Q: What does rVV10 give for tetragonal VMoN in P4/nmm, #129?
A: The E_form is -0.7 eV atom⁻¹.

Task: estimate the LDA+U result for ZnAlInTiO6 in R3.
Answer: bulk modulus B0 204 GPa

Q: What does CHGNet 0.3.0 (machine-learned potential) give for monoclinic Cu4Hg2SiGeS8 in Pm, #6 (ε_[100] = +0.5%, uniaxial)?
A: The volume is 20 Å3/atom.

Q: What does SevenNet-0 (machine-learned potential) give for SrGaB2S6 in R-3?
A: The C44 is 12.10 GPa, the highest Γ-point phonon frequency of the simulation cell is 771.0 cm-1, the Poisson's ratio νH in the Hill approximation is 0.399, the longitudinal wave speed cL in a polycrystal is 4.597 km/s, the S-wave velocity of the polycrystalline material is 1.888 km/s and the Debye temperature from elastic wave velocities is 227.2 K.

Q: What does MS-PBEl give for orthorhombic VMoIrAu in Pmmm, #47?
A: The electronic DOS in a window of about ±0.2 eV centered on the Fermi energy is 0.625 states/eV per atom and the average band velocity magnitude at EF is 4.188 10⁵ m/s.

Task: estimate the HSE06 result for Mo2CGe in R3m.
Answer: calculated bandgap energy 0.0 eV

Task: estimate the r²SCAN result for Au2ZnGeTe4 in I-4 (remark: without LO-TO splitting).
Answer: maximum zone-center phonon frequency (no LO-TO splitting) 208 cm-1

Task: estimate the r²SCAN result for TaTiSi in P-62m.
Answer: bulk resistivity at room temperature 94 μΩ-cm

Task: estimate the HSE06 result for orthorhombic Sc2InN3 in Immm, #71 (under 5 GPa).
Answer: volume 11 Å3/atom

Task: estimate the optB88-vdW result for orthorhombic TaAl in Immm, #71.
Answer: volume 17 Å3/atom

Task: estimate the HSE06 result for rhombohedral Pb3ZnS2Te2 in R3m, #160.
Answer: ρ 5.792 g/cc, mean NN distance 2.749 angstrom, unit cell dimension a 4.363 angstrom, unit-cell edge length c 52.51 angstrom and mean bond length between the Pb site and its 4 nearest neighbours 2.999 angstrom

Task: estimate the r²SCAN result for cubic Fr2NaTlF6 in Fm-3m, #225.
Answer: lowest zone-center optical phonon frequency (negative if imaginary) 57.52 cm-1

Task: estimate the HSE06 result for tetragonal NbPO5 in P4/nmm, #129 ((100) plane strained biaxially by +1.6%).
Answer: calculated lowest direct bandgap 5.212 eV, ΔE vs. the undeformed cell 3.958 meV/atom and average in-plane stress (tensile positive) 3.118 GPa

Task: estimate the MACE-MPA-0 (machine-learned potential) result for rhombohedral B2AsSb in R3m, #160 (in the B2PSb lattice).
Answer: lowest zone-center optical phonon frequency (negative if imaginary) 69.84 cm-1

Task: estimate the HISS result for TaPt6Sn in P4/mmm.
Answer: volume 16 Å3/atom

Task: estimate the HSE06 result for monoclinic V2CrW3Pt6 in C2/m, #12 (remark: not the ground state).
Answer: net spin moment 0.3 μB/atom

Task: estimate the OFR2 result for full-Heusler HfPd2In.
Answer: electronic DOS in a window of about ±0.2 eV centered on the Fermi energy 0.574 states/eV per atom and average band velocity magnitude at EF 4.688 10⁵ m/s

Task: estimate the HSE06 result for hexagonal Al3PAs2 in P63mc, #186 (ε_[1-100] = -1%, uniaxial).
Answer: calculated bandgap energy 2.2 eV

Q: What does HISS give for monoclinic Zr2S3Se in C2/m, #12?
A: The calculated bandgap energy is 1.7 eV.

Task: estimate the r2SCAN+rVV10 result for HfIrRhNi in Pmmm.
Answer: E_form -0.7 eV atom⁻¹

Q: What does HISS give for tetragonal YW2Si2C in P4/mmm, #123?
A: The electronic DOS in a window of about ±0.2 eV centered on the Fermi energy is 0.251 states/eV per atom.

Q: What does BEEF-vdW give for orthorhombic HgZn2SeTe2 in Imm2, #44 (ε_[010] = +1%, uniaxial)?
A: The ΔE vs. the undeformed cell is 0.467 meV/atom and the uniaxial stress (tension positive) is 0.468 GPa.

Q: What does HSE06 give for Ga5P4Sb in Cm?
A: The volume is 22 Å3/atom.

Task: estimate the PET-OMat-S (machine-learned potential) result for tetragonal Sr2MnSnO6 in I4/m, #87 ((001) plane strained biaxially by +1.2%).
Answer: lowest zone-center optical phonon frequency (negative if imaginary) -75.88 cm-1

Q: What does r²SCAN give for orthorhombic NbWAlCu in Pmm2, #25?
A: The calculated bandgap energy is 0.0 eV.

Task: estimate the r²SCAN result for rhombohedral InGa4P2Sb3 in R3m, #160 (under 4 GPa).
Answer: lowest zone-center optical phonon frequency (negative if imaginary) 33.46 cm-1

Q: What does GFN1-xTB (tight binding) give for rhombohedral BN?
A: The volume is 9 Å3/atom.
Experimentally, BN (F-43m) has a volume of 5.91 Å³/atom (diffraction).

Q: What does PBEsol+U give for Ti4Ni4In2BiSb in I-4?
A: The energy of mixing ΔE_mix (reference states: Ti2Ni2InSb and Ti2Ni2InBi, both in space group I-42d) is 0.635 meV/atom.

Task: estimate the DD-r2SCANH result for anatase TiO2.
Answer: calculated bandgap energy 3.9 eV
When it is measured, the band gap is 3.2 eV (anatase, bulk).

Q: What does SevenNet-0 (machine-learned potential) give for wurtzite BeO (ε_[1-100] = +2.4%, uniaxial)?
A: The volume is 7 Å3/atom.
Measurements on unstrained BeO (P63mc) find a volume of 6.90 Å³/atom (diffraction).

Q: What does PBEsol give for KLiS in P4/nmm (on the lattice of RbLiS) (remark: doubtful)?
A: The orientationally averaged effective hole mass (harmonic average) is 1.177 mₑ.

Task: estimate the PBEsol result for tetragonal V3TaRu2 in P4/mmm, #123.
Answer: in-plane ρλ product 8.479 10⁻¹⁶ Ω m², (ρλ)_c 8.783 10⁻¹⁶ Ω m², Poisson's ratio νH in the Hill approximation 0.356, longitudinal wave speed cL in a polycrystal 5.742 km/s, S-wave velocity of the polycrystalline material 2.716 km/s and Debye temperature from elastic wave velocities 379.1 K